DFT results

crystal & space group & method & remark & result & experimental value \\
\hline
NbPt₂Pd₆ & C2/m, #12 & PET-OMAD-S (machine-learned potential) & - & Hill-averaged shear modulus GH 74.01 GPa; polycrystalline Young's modulus (Hill) 198.8 GPa; ν_VRH 0.343; longitudinal sound speed in the polycrystalline material 4.710 km s⁻¹; polycrystalline transverse sound velocity 2.302 km s⁻¹; Debye temperature from elastic constants 313.4 K & - \\
Ni₄Au₂Cu₂Ag & Cm, #8 & MACE-MPA-0 (machine-learned potential) & - & Hill-averaged shear modulus GH 48.65 GPa; polycrystalline Young's modulus (Hill) 131.1 GPa; highest Gamma-point phonon wavenumber of the calculated cell 204.6 cm⁻¹; enthalpy of mixing ΔH_mix from the C2/m end members Ni₄Au₂Ag₃ and Ni₄Au₂Cu₃ 11.04 meV/atom; ν_VRH 0.348; longitudinal sound speed in the polycrystalline material 4.207 km s⁻¹ & - \\
Eu₂Zn₃In & Cm, #8 & PET-OMat-S (machine-learned potential) & - & Hill-averaged shear modulus GH 19.76 GPa; polycrystalline Young's modulus (Hill) 51.14 GPa; highest Gamma-point phonon wavenumber of the calculated cell 160.9 cm⁻¹; enthalpy of mixing ΔH_mix from the Imma end members EuIn₂ and EuZn₂ 5.843 meV/atom; ν_VRH 0.294; longitudinal sound speed in the polycrystalline material 3.097 km s⁻¹ & - \\
Co₅Ag₃ & Cmmm, #65 & EAM (force field) & - & Hill-averaged shear modulus GH 50.71 GPa; polycrystalline Young's modulus (Hill) 137.5 GPa; highest Gamma-point phonon wavenumber of the calculated cell 248.5 cm⁻¹; ν_VRH 0.355; longitudinal sound speed in the polycrystalline material 4.897 km s⁻¹; polycrystalline transverse sound velocity 2.319 km s⁻¹ & - \\
NbSe2H & R3m & PET-MAD-S 1.6+D3(BJ) (machine-learned potential) & - & Hill-averaged shear modulus GH 29.16 GPa; polycrystalline Young's modulus (Hill) 72.03 GPa; ν_VRH 0.235 & - \\
Ca2PdAu & P21/m & SevenNet-0 (machine-learned potential) & - & Hill-averaged shear modulus GH 14.11 GPa; polycrystalline Young's modulus (Hill) 38.49 GPa; ν_VRH 0.364; longitudinal sound speed in the polycrystalline material 3.216 km s⁻¹; polycrystalline transverse sound velocity 1.489 km s⁻¹; Debye temperature from elastic constants 170.7 K & - \\
Rb2MnHgCl6 & Fm-3m & DFT-PBEsol & not the ground state & Hill-averaged shear modulus GH 10.12 GPa; polycrystalline Young's modulus (Hill) 27.77 GPa; elastic tensor component C11 47.49 GPa; elastic tensor component C12 30.34 GPa; elastic tensor component C44 11.31 GPa; maximum local spin moment 4.303 Bohr magnetons & - \\
Zr3GeO8 & P-43m & DFT-PBEsol & - & Hill-averaged shear modulus GH 96.44 GPa; polycrystalline Young's modulus (Hill) 254.3 GPa; highest Gamma-point phonon wavenumber of the calculated cell 727.5 cm⁻¹; ν_VRH 0.318; longitudinal sound speed in the polycrystalline material 7.684 km s⁻¹; polycrystalline transverse sound velocity 3.967 km s⁻¹ & - \\
Zn2Sn2BiAsSb2 & P1 & PET-OMAD-S (machine-learned potential) & - & Hill-averaged shear modulus GH 19.80 GPa; polycrystalline Young's modulus (Hill) 51.91 GPa; highest Gamma-point phonon wavenumber of the calculated cell 229.0 cm⁻¹; enthalpy of mixing ΔH_mix from the Cc end members ZnSnAsSb and ZnSnBiSb 6.301 meV/atom; ν_VRH 0.311; longitudinal sound speed in the polycrystalline material 3.410 km s⁻¹ & - \\
Mg₅Zr₄ & I4/mmm, #139 & PET-OMAD-S (machine-learned potential) & - & Hill-averaged shear modulus GH 24.04 GPa; polycrystalline Young's modulus (Hill) 62.88 GPa; elastic tensor component C11 81.68 GPa; elastic tensor component C12 28.52 GPa; elastic tensor component C13 51.46 GPa; elastic tensor component C33 66.70 GPa & - \\
Nb4Cr2RuPd & Pm & PET-OMat-S (machine-learned potential) & - & Hill-averaged shear modulus GH 84.77 GPa; polycrystalline Young's modulus (Hill) 223.1 GPa; highest Gamma-point phonon wavenumber of the calculated cell 323.4 cm⁻¹; enthalpy of mixing ΔH_mix from the Pm3̄ end members Cr₆RuPd and Nb₆RuPd 60.20 meV/atom; ν_VRH 0.316; longitudinal sound speed in the polycrystalline material 5.937 km s⁻¹ & - \\
Fe₆BGe₂ & P6̄2m, #189 & SevenNet-0 (machine-learned potential) & - & Hill-averaged shear modulus GH 54.43 GPa; polycrystalline Young's modulus (Hill) 147.2 GPa; elastic tensor component C11 206.4 GPa; elastic tensor component C12 130.1 GPa; elastic tensor component C13 139.9 GPa; elastic tensor component C33 285.6 GPa & - \\
Ba₂Cu₃BiO₆ & P4/mmm, #123 & MACE-MPA-0 (machine-learned potential) & - & Hill-averaged shear modulus GH 28.41 GPa; polycrystalline Young's modulus (Hill) 74.76 GPa; elastic tensor component C11 168.3 GPa; elastic tensor component C12 71.22 GPa; elastic tensor component C13 33.24 GPa; elastic tensor component C33 70.54 GPa & - \\
Zr6InC & R-3 & PET-OMAD-S (machine-learned potential) & - & Hill-averaged shear modulus GH 49.75 GPa; polycrystalline Young's modulus (Hill) 128.5 GPa; elastic tensor component C11 169.7 GPa; elastic tensor component C12 71.41 GPa; elastic tensor component C13 67.01 GPa; elastic tensor component C33 176.0 GPa & - \\
Cs4CuBr3 & Cmmm & DFT-PBEsol & - & Hill-averaged shear modulus GH 5.11 GPa; polycrystalline Young's modulus (Hill) 13.25 GPa; highest Gamma-point phonon wavenumber of the calculated cell 80.07 cm⁻¹; ν_VRH 0.295; longitudinal sound speed in the polycrystalline material 2.179 km s⁻¹; polycrystalline transverse sound velocity 1.174 km s⁻¹ & - \\
TiRuFeAl & F4̄3m, #216 & MACE-MPA-0 (machine-learned potential) & - & Hill-averaged shear modulus GH 113.6 GPa; polycrystalline Young's modulus (Hill) 285.9 GPa; elastic tensor component C11 358.4 GPa; elastic tensor component C12 116.7 GPa; elastic tensor component C44 108.9 GPa; ν_VRH 0.259 & - \\
Ti₃Si₂Ge₄ & C2, #5 & PET-MAD-S 1.6 (machine-learned potential) & - & Hill-averaged shear modulus GH 81.93 GPa; polycrystalline Young's modulus (Hill) 198.3 GPa; highest Gamma-point phonon wavenumber of the calculated cell 328.1 cm⁻¹; enthalpy of mixing ΔH_mix from the P6222 end members TiSi₂ and TiGe₂ 18.61 meV/atom; ν_VRH 0.210; longitudinal sound speed in the polycrystalline material 6.117 km s⁻¹ & - \\
bcc Ta & - & EAM (force field) & - & Hill-averaged shear modulus GH 68.18 GPa; polycrystalline Young's modulus (Hill) 182.9 GPa; elastic tensor component C11 261.0 GPa; elastic tensor component C12 158.1 GPa; elastic tensor component C44 82.33 GPa; ν_VRH 0.342 & shear modulus 70 GPa, Young's modulus 186 GPa (wire), C11 267 GPa (single crystal, 300 K), C12 158.2 GPa (0 K, adiabatic), C44 82.6 GPa (single crystal), Poisson's ratio 0.34 (polycrystal, 295 K) \\
Al₅GaP₅As & P1, #1 & PET-OMAD-S (machine-learned potential) & - & Hill-averaged shear modulus GH 41.61 GPa; polycrystalline Young's modulus (Hill) 106.2 GPa; highest Gamma-point phonon wavenumber of the calculated cell 430.6 cm⁻¹; enthalpy of mixing ΔH_mix from the C2 end members Ga₆P₅As and Al₆P₅As 3.457 meV/atom; ν_VRH 0.276; empirically predicted hardness HV 6.282 GPa & - \\
Ti2W10AlCu3 & Fmm2 & EAM (force field) & - & Hill-averaged shear modulus GH 98.33 GPa; polycrystalline Young's modulus (Hill) 259.5 GPa; highest Gamma-point phonon wavenumber of the calculated cell 418.5 cm⁻¹; enthalpy of mixing ΔH_mix from the P4̄m2 end members TiW₅Al₂ and TiW₅Cu₂ -2.664 meV/atom; ν_VRH 0.320; longitudinal sound speed in the polycrystalline material 5.172 km s⁻¹ & - \\
Sc₃AgZn₈ & P3m1, #156 & PET-OMat-S (machine-learned potential) & - & Hill-averaged shear modulus GH 35.95 GPa; polycrystalline Young's modulus (Hill) 93.62 GPa; highest Gamma-point phonon wavenumber of the calculated cell 256.8 cm⁻¹; enthalpy of mixing ΔH_mix from the P63/mmc end members ScZn₂ and AgZn₂ -26.11 meV/atom; ν_VRH 0.302; longitudinal sound speed in the polycrystalline material 4.469 km s⁻¹ & - \\
Ba5Cd6 & P-6m2 & PET-OMat-S (machine-learned potential) & - & Hill-averaged shear modulus GH 5.64 GPa; polycrystalline Young's modulus (Hill) 15.42 GPa; elastic tensor component C11 25.78 GPa; elastic tensor component C12 17.30 GPa; elastic tensor component C13 12.84 GPa; elastic tensor component C33 37.16 GPa & - \\
NbMoPt₄ & Pmmm, #47 & PET-OMat-S (machine-learned potential) & - & Hill-averaged shear modulus GH 114.3 GPa; polycrystalline Young's modulus (Hill) 296.5 GPa; ν_VRH 0.297; longitudinal sound speed in the polycrystalline material 4.819 km s⁻¹; polycrystalline transverse sound velocity 2.591 km s⁻¹; Debye temperature from elastic constants 343.6 K & - \\
VW₂GeSi₅ & Fmm2, #42 & PET-MAD-S 1.6 (machine-learned potential) & - & Hill-averaged shear modulus GH 161.6 GPa; polycrystalline Young's modulus (Hill) 376.1 GPa; ν_VRH 0.163; longitudinal sound speed in the polycrystalline material 6.782 km s⁻¹; polycrystalline transverse sound velocity 4.302 km s⁻¹; Debye temperature from elastic constants 593.9 K & - \\